Simulation summary

thiourea (CH4N2S) (Pnma, no. 62), under 6 GPa pressure; HSE06+D3; calculated band gap 4.1 eV
Cu3NbSeTe3 (R3m); vdW-DF3-opt2; hole mass (harmonic mean over directions) 0.358 m_e
NbS3Se5W3 (P3m1, no. 156), -1% (0001) biaxial strain; GFN1-xTB (tight binding) (remark: doubtful: it relaxed to a cell whose proportions differ from the given one's by over 8%); volume 17 Å³ per atom
t-O2Zr; HSE06@PBE; calculated smallest direct gap 6.191 eV [experiment: O2Zr (tetragonal, P42/nmc): smallest direct gap 5.87 eV (film, nanostructure, 5 nm layers in Al2O3 nanolaminate, Al2O3 absorption subtracted, optical transmission and reflection)]
BeCu2PbTe4 (Fmm2); hybrid DFT (HSE06); calculated band gap 0.0 eV
Au4Cd3La (P4/mmm, no. 123); MS-B86bl (remark: doubtful: it includes the strain energy of another functional's geometry); formation energy -0.3 eV per atom
Heusler HfCo2Sn (Fm-3m); DFT (r2SCAN); net magnetic moment 0.5 μB per atom [experiment: net moment 0.502 μB/atom (or 2.15 when corrected for impurity phases, extrapolated to 0 K, by SQUID magnetometry, on an arc-melted, annealed sample)]
As2BaCaSn (Cmc21, no. 36); HSEsol; calculated band gap 1.0 eV
CrSn2 (P6222, no. 180); hybrid DFT (HSE06); net magnetic moment 1.4 μB per atom
Br3HfRb (P63/mmc, no. 194); SevenNet-0 (machine-learned potential); formation energy -1.4 eV per atom
cubic PSn; DFT (LDA); volume 21 Å³ per atom
BaF6Mn2 (P-31m, no. 162); DFT (PBEsol); shear modulus (Hill average) 18.08 GPa; Young's modulus (Hill average) 49.26 GPa; elastic constant C11 86.81 GPa; elastic constant C12 55.09 GPa; elastic constant C13 48.48 GPa; elastic constant C33 67.09 GPa